BeCaSbH in P3m1, #156
functional: r²SCAN
remark: without LO-TO splitting
highest optical phonon frequency at Γ: 1543 cm⁻¹

ZrTl$_2$Br$_5$I in I4mm, #107
functional: PET-MAD-S 1.6 (machine-learned potential)
remark: without LO-TO splitting
highest optical phonon frequency at Γ: 226 cm⁻¹

InB$_3$P$_2$Sb$_2$ in P3m1, #156
functional: PBEsol
remark: without LO-TO splitting
highest optical phonon frequency at Γ: 693 cm⁻¹

Ga$_2$CuLiSe$_4$ in I$\bar{4}$2m, #121, +1% uniaxial strain along [100], other dimensions held
functional: r²SCAN
remark: without LO-TO splitting
highest optical phonon frequency at Γ: 373 cm⁻¹

SiGe in R$\bar{3}$m, #166
functional: PBEsol
remark: without LO-TO splitting
highest optical phonon frequency at Γ: 480 cm⁻¹
experiment: Si0.5Ge0.5 (diamond-type random alloy, Fd-3m): highest zone-centre phonon 490 cm⁻¹ (film, 300 K, Raman scattering)

Ga$_2$Cd$_2$CaN$_4$ in Cm, #8
functional: PET-OMat-S (machine-learned potential)
remark: without LO-TO splitting
highest optical phonon frequency at Γ: 651 cm⁻¹

Sn$_3$AgCa in I4mm, #107, on the lattice of BaAgSn3
functional: r²SCAN
remark: without LO-TO splitting
highest optical phonon frequency at Γ: 163 cm⁻¹

Ag$_2$RuSc$_2$ in I4/mmm, #139
functional: PET-OMat-S (machine-learned potential)
remark: without LO-TO splitting
highest optical phonon frequency at Γ: 294 cm⁻¹

Cu$_2$RbCs$_3$P$_2$ in Pm, #6, -1.2% biaxial strain in the (100) plane
functional: PBEsol
remark: without LO-TO splitting
highest optical phonon frequency at Γ: 348 cm⁻¹

GaAuY in P6$_3$/mmc, #194
functional: MACE-MPA-0 (machine-learned potential)
remark: without LO-TO splitting
highest optical phonon frequency at Γ: 188 cm⁻¹

Ru$_2$NbTi in P4/mmm, #123, +1.2% shear strain between [100] and [001]
functional: r²SCAN
remark: without LO-TO splitting
highest optical phonon frequency at Γ: 257 cm⁻¹

Sn$_2$PdCo in P$\bar{3}$m1, #164
functional: PET-OMat-S (machine-learned potential)
remark: without LO-TO splitting
highest optical phonon frequency at Γ: 218 cm⁻¹